{"formula": "PbBrI", "sg": "#11", "case": "biaxially strained by -2% in the (100) plane", "xc": "DSH", "theoretical energy band gap [eV]": 3.8}
{"formula": "AlB4P3As2", "sg": "#160", "case": "at p = 6 GPa", "xc": "revPBE0", "theoretical energy band gap [eV]": 1.4}
{"formula": "NaLi3TiS4", "sg": "#215", "xc": "HSE06 hybrid DFT", "theoretical energy band gap [eV]": 3.7}
{"formula": "ordered CdSe0.5S0.5", "sg": "#156", "case": "1/1 superlattice", "xc": "HISS", "theoretical energy band gap [eV]": 2.1}
{"formula": "ordered Sn0.5Ge2.5C", "sg": "#160", "case": "biaxially strained by +0.75% in the (0001) plane", "xc": "HSE06 hybrid DFT", "theoretical energy band gap [eV]": 0.0}
{"formula": "Sc4La3BiO12", "sg": "P1", "case": "-2% biaxial strain in the (001) plane", "xc": "HSE06 hybrid DFT", "theoretical energy band gap [eV]": 4.6}
{"formula": "Pt2Si", "sg": "#139", "case": "(100)-plane biaxial strain: +2.4%, cell clamped out of plane", "xc": "HSE06 hybrid DFT", "theoretical energy band gap [eV]": 0.0}
{"formula": "TiTaAl6", "sg": "#123", "xc": "r2SCAN meta-GGA", "theoretical energy band gap [eV]": 0.0}
{"formula": "ScPdAs", "sg": "#216", "xc": "HSE06 hybrid DFT", "theoretical energy band gap [eV]": 0.8}
{"formula": "lonsdaleite Si", "case": "biaxially strained by -1.5% in the (10-10) plane", "xc": "HLE17", "theoretical energy band gap [eV]": 1.2, "expt.": "unstrained Si (4-layer polytype, P63/mmc): band gap 1.2 eV (optical transmission)"}
{"formula": "Ag2P2O7", "sg": "#12", "case": "+1.12% shear deformation between [001] and [010]", "xc": "r²SCAN+D4", "remark": "doubtful: the gap is so narrow that the bands may be crossed or inverted", "theoretical energy band gap [eV]": 0.0}
{"formula": "CaCo2SiP", "sg": "I4mm", "xc": "HISS", "theoretical energy band gap [eV]": 0.0}
{"formula": "CdSe", "sg": "P42/mnm", "case": "+2.4% shear strain between [110] and [001]", "xc": "HSE12", "theoretical energy band gap [eV]": 1.9, "expt.": "unstrained CdSe (P63mc): band gap 1.8 eV (0 K)"}
{"formula": "AlInGaBSbAs3", "sg": "#6", "xc": "DFT (PBEsol)", "remark": "doubtful: the gap is so narrow that the bands may be crossed or inverted", "theoretical energy band gap [eV]": 0.1}
{"formula": "HfNiSi4", "sg": "#166", "case": "using the TiNiSi4 cell parameters", "xc": "HSE12s", "theoretical energy band gap [eV]": 0.0}
{"formula": "L12 FePd3", "xc": "HSE06 hybrid DFT", "theoretical energy band gap [eV]": 0.0, "expt.": "band gap 0 eV (a metal, no gap)"}
{"formula": "h-BN", "sg": "#194", "xc": "r²SCAN+rVV10", "theoretical energy band gap [eV]": 4.7, "expt.": "band gap 5.9 eV (hexagonal)"}
{"formula": "Pd2Cd5Ag", "sg": "#65", "xc": "HSE06 hybrid DFT", "theoretical energy band gap [eV]": 0.0}
{"formula": "Sc3LiIn3Si2", "sg": "#189", "case": "using the Sc3CuIn3Si2 cell parameters", "xc": "BEEF-vdW", "theoretical energy band gap [eV]": 0.0}
{"formula": "ordered Mg0.5Zn0.5Se", "sg": "#160", "case": "biaxially strained by +1.5% in the (0001) plane", "xc": "HSE06 hybrid DFT", "theoretical energy band gap [eV]": 2.6}
{"formula": "SnSi2Ge3", "sg": "I-4m2", "case": "+2% uniaxial strain along [001]", "xc": "WC", "theoretical energy band gap [eV]": 0.2}
{"formula": "Sr2SnO2SeS", "sg": "Cm", "case": "+0.5% biaxial strain in the (100) plane", "xc": "DFT-LDA", "theoretical energy band gap [eV]": 1.8}
{"formula": "Ta", "sg": "Im-3m", "case": "-1.2% uniaxial strain along [111]", "xc": "MS-PBEl", "theoretical energy band gap [eV]": 0.0, "expt.": "unstrained Ta (Im-3m): band gap 0 eV (a metal, no gap)"}
{"formula": "MoAlOCl4", "sg": "#5", "case": "using the MoTlOCl4 cell parameters", "xc": "HSE06 hybrid DFT", "theoretical energy band gap [eV]": 0.0}
{"formula": "Cd3PbSe4", "sg": "Pm-3m", "xc": "HSEsol", "theoretical energy band gap [eV]": 0.0}
{"formula": "LiNa2BiCl6", "sg": "#146", "xc": "HSE06 hybrid DFT", "theoretical energy band gap [eV]": 5.0}
{"formula": "Sr2Pd3In", "sg": "R-3m", "xc": "HSE06 hybrid DFT", "theoretical energy band gap [eV]": 0.0}
{"formula": "Ca2ZnO3", "sg": "#62", "xc": "r²SCAN50", "theoretical energy band gap [eV]": 8.0}
{"formula": "VW2NbSi8", "sg": "#123", "xc": "HSE06 hybrid DFT", "theoretical energy band gap [eV]": 0.0}
{"formula": "CdAlGaSe3Te", "sg": "#1", "case": "biaxially strained by +3% in the (100) plane", "xc": "SOGGA11-X", "theoretical energy band gap [eV]": 4.0}
{"formula": "LiAgS", "sg": "#67", "xc": "HSE06 hybrid DFT", "theoretical energy band gap [eV]": 2.7}
{"formula": "HgZn2CdSSe3", "sg": "#8", "case": "biaxially strained by +0.75% in the (001) plane", "xc": "HSE06 hybrid DFT", "theoretical energy band gap [eV]": 1.3}